NbRh [Pmma], -1% uniaxial strain along [010] by r2SCAN -> V/N 15.7 Å³/atom [lab value: unstrained NbRh (Pmma): volume 15.25 Å³/atom (diffraction)]
Ca2ZrFeO6 [Fm-3m] by SevenNet-l3i5 (machine-learned potential) -> V/N 12.7 Å³/atom
ordered CdSe0.5Te0.5 [P-4m2] by optB88-vdW -> V/N 33.1 Å³/atom
dinickel silicide [Fm-3m] by GFN1-xTB (tight binding) (remark: without LO-TO splitting) -> ω_max(Γ) 224 1/cm
AuSi2N3 [Cmc21] by r2SCAN -> V/N 11.1 Å³/atom
trigonal tellurium, +1% equibiaxial strain in (0001) by r2SCAN -> energy relative to the unstrained structure 0.220 meV/atom, mean biaxial stress (tension positive) 0.152 GPa
Si2CGe [R3m], +1.5% equibiaxial strain in (0001) by GFN1-xTB (tight binding) -> DOS within ~0.2 eV of EF 0.113 states/eV per atom, energy relative to the unstrained structure 4.396 meV/atom, mean biaxial stress (tension positive) 2.630 GPa
ordered Sn0.5Ge0.5O2 [I-4m2], uniaxially strained by +1.2% along [001] by PBE -> mean transverse normal strain -0.409 %
Pd3Ni3Mn2N2 [P4mm] by PBE -> net magnetization 1.01 μ_B/atom
RuNbO4 [Cmmm] by HSE06 -> calculated band-gap energy 0.00 eV
WTiO4 [Pmn21], pressurized to 6 GPa by r2SCAN -> distance from O to its farthest first-shell neighbor 2.062 Å, change in cell volume -2.245 %
FeMn3 [Pmmm] by WC (remark: doubtful) -> V/N 10.3 Å³/atom